Calculations on Nb$_{3}$Ir (Pm-3n, #223) with PBEsol yield an atomic volume of 16.7 A^3/atom. In the lab, Nb3Ir (Pm-3n) shows a volume of 16.89 Å³/atom (diffraction).

With LDA, we obtain for trigonal Ti$_{2}$C (R-3m, #166) an atomic volume of 12.5 A^3/atom.

Calculations on PbGe$_{2}$ (Imm2, #44) with vdW-DF3-opt1 yield an atomic volume of 28.2 A^3/atom.

With PBEsol, we obtain for ordered Mg$_{0.8}$Zn$_{0.2}$Se (I-4m2, #119) an atomic volume of 25.4 A^3/atom.

With PBEsol, we obtain for N$_{2}$H$_{8}$AtCl (F-43m, #216) an atomic volume of 11.7 A^3/atom.

With r2SCAN, we obtain for NaRuO$_{3}$ (R-3c, #167) an atomic volume of 10.8 A^3/atom.

With r2SCAN, we obtain for Pb$_{2}$SnSe$_{3}$ (Immm, #71) an atomic volume of 28.8 A^3/atom.

Calculations on VAs$_{2}$ (P6$_{4}$22, #181) with PBEsol yield an atomic volume of 15.0 A^3/atom.

Calculations on Al2B (P-3m1) with optB86b-vdW yield an atomic volume of 12.8 A^3/atom.

With SCAN+rVV10, we obtain for YZnGa$_{2}$Al$_{4}$ (P4/mmm, #123) an atomic volume of 18.3 A^3/atom.

With HSE06, we obtain for ordered Sr$_{1.75}$Ca$_{0.25}$P (R3m, #160) an atomic volume of 41.9 A^3/atom.

Calculations on Ag4Cu (Immm) with r2SCAN yield an atomic volume of 16.2 A^3/atom.

Calculations on ZnIn$_{2}$Se$_{4}$ (P-42m, #111) (under biaxial strain of -2% in the (001) plane) with optB88-vdW+U yield an atomic volume of 27.1 A^3/atom. As measured, unstrained ZnIn2Se4 (I-4) has a volume of 26.60 Å³/atom (diffraction).

With r2SCAN+SOC, we obtain for Ga$_{5}$N$_{2}$P$_{2}$Sb (R3m, #160) an atomic volume of 18.0 A^3/atom.

With MACE-MPA-0 (machine-learned potential), we obtain for PtIr$_{2}$Si$_{4}$ (R-3m, #166) (P = 3 GPa) an atomic volume of 15.5 A^3/atom.

Calculations on MgHfO$_{3}$ (R3c, #161) with LDA yield an atomic volume of 11.0 A^3/atom.